Computed values

Mg2SSe (P-4m2, no. 115); HSE06; computed energy band gap 3.74 eV
ScHfMg2Ca2Ge4 (Amm2, no. 38), -0.8% equibiaxial strain in (001); PBEsol; lattice constant a 4.063 Å; b 10.17 Å; c 9.830 Å; mass per unit volume 5.256 g/cm3; nearest-neighbor distance averaged over all atoms 2.705 Å; minimum first-shell coordination distance d_min of Ge 2.437 Å
B1 LaP; PET-MAD-S 1.6 (machine-learned potential) (remark: without LO-TO splitting); top zone-centre optical mode 186 cm-1
2H-SiC (P63mc), -1% biaxial strain in the (11-20) plane; GFN1-xTB (tight binding); elastic strain energy 3.296 meV atom⁻¹; avg. in-plane stress (+ = tension) -4.714 GPa
FeMnZn2F10 (P21/c, no. 14); PBE+U; largest atomic spin magnetic moment 4.430 μB
Ga2MnGeO6 (P-6m2, no. 187); PBE (remark: doubtful: it includes the strain energy of another functional's geometry); heat of formation -1.47 eV/atom
NiCo2PtB4 (Pm, no. 6), -0.5% equibiaxial strain in (100); PBEsol; cell volume per atom 8.4 Å^3/atom
Sn2GeSi5 (Cm), +2% uniaxial strain along [100], other dimensions held; LAK; computed energy band gap 0.18 eV
Sn2SSe3 (P3m1, no. 156); HSE06; computed lowest direct bandgap 1.464 eV
Cd4SiS6 (Cc, no. 9), +5.4% [010]/[100] shear strain; PBE; conduction-band effective mass 0.19 m₀
PbCaTe2 (P4/mmm, no. 123), +2.4% equibiaxial strain in (001); PBE0@PBE; computed lowest direct bandgap 2.054 eV
InSbCl3I3 (P3); r²SCAN+D3(BJ) (remark: doubtful: it includes the strain energy of another functional's geometry); heat of formation -0.98 eV/atom
In4CdMgTe8 (F-43m, no. 216); LDA; cell volume per atom 32.1 Å^3/atom
CsTiICl2 (P4/mmm); PBE; total magnetic moment per atom 0.40 μ_B/atom
Si3N4 (Fd-3m, no. 227), in the Ge3N4 lattice; revPBE; computed lowest direct bandgap 2.660 eV [lab value: unstrained Si3N4 (c (cubic), Fd-3m): band gap 4.8 eV]
SiSn (Pmm2, no. 25); r²SCAN+D3(BJ)-ATM; VRH shear modulus G 37.24 GPa; Young's modulus (Voigt–Reuss–Hill average) 93.15 GPa; Hill-averaged Poisson ratio 0.251; empirically estimated Vickers hardness 5.624 GPa; longitudinal wave velocity of the polycrystalline aggregate 4.957 km s⁻¹; polycrystalline transverse sound velocity 2.859 km s⁻¹
cubic perovskite TiPbO3; GW (G₀W₀@PBE); computed lowest direct bandgap 2.836 eV
Ga4P2AsSb (Cm, no. 8), +1.5% [100]/[010] shear strain; PBEsol+D3(BJ); elastic strain energy 0.539 meV atom⁻¹; σ_shear 0.512 GPa
B3PAs2 (Imm2), +1.6% biaxial strain in the (100) plane; PBEsol; computed lowest direct bandgap 1.630 eV
HfTiS2Se2 (P3m1, no. 156); PET-OMat-S+D3(BJ) (machine-learned potential); cell volume per atom 21.3 Å^3/atom
SnCuLu (P63mc, no. 186), +1.6% equibiaxial strain in (10-10); vdW-DF-C09; cell volume per atom 20.3 Å^3/atom
Ti2BaKO6 (P4/mmm, no. 123); LDA; lattice constant a 3.911 Å; c 7.869 Å; mass per unit volume 5.078 g/cm3; nearest-neighbor distance averaged over all atoms 2.108 Å; minimum first-shell coordination distance d_min of K 2.766 Å; largest K–ligand distance in the first coordination shell 2.777 Å
GaInSe2, sheet; PBEsol+D3 (remark: doubtful); ionization potential (IP) 6.05 eV
CsCl-type LiPd, +2% equibiaxial strain in (001); PBEsol; D(E) averaged from about 0.2 eV below to about 0.2 eV above EF 0.337 states/eV per atom; average vF 7.593 10⁵ m/s; elastic strain energy 2.518 meV atom⁻¹; avg. in-plane stress (+ = tension) 1.697 GPa
MgZn3O4 (I-42m), +3% biaxial strain in the (100) plane; PET-OMat-S+D3(BJ) (machine-learned potential); elastic strain energy 6.765 meV atom⁻¹; avg. in-plane stress (+ = tension) 2.890 GPa
W3Ta2 (Fmmm); PET-OMAD-S (machine-learned potential); heat of formation -0.02 eV/atom
InSc5N6 (P2/m, no. 10), under uniaxial strain of -1% in the [010] direction; PBE; lowest ω_opt(Γ) (< 0 if imaginary) 122.6 cm-1
HfO2 (P42/nmc, no. 137); vdW-DF-cx; computed energy band gap 4.59 eV [lab value: HfO2 (phase not stated): band gap 5.8 eV (approximate value)]
ThTi2O6 (C2/c); r²SCAN; lowest ω_opt(Γ) (< 0 if imaginary) 76.23 cm-1; relative permittivity εr (electronic contribution, averaged over directions) 5.240; long-wavelength index of refraction (isotropic average) 2.289
InKP2O7 (C2, no. 5); PBEsol (remark: doubtful); orientationally averaged effective hole mass (harmonic average) 4.896 m₀
C15 Zn2Mg (Fd-3m, no. 227); PBEsol; cell volume per atom 15.9 Å^3/atom [lab value: Zn2Mg (P63/mmc): volume 16.23 Å³/atom (diffraction)]
Au7Mo (Fm-3m, no. 225); PBEsol; cell volume per atom 17.1 Å^3/atom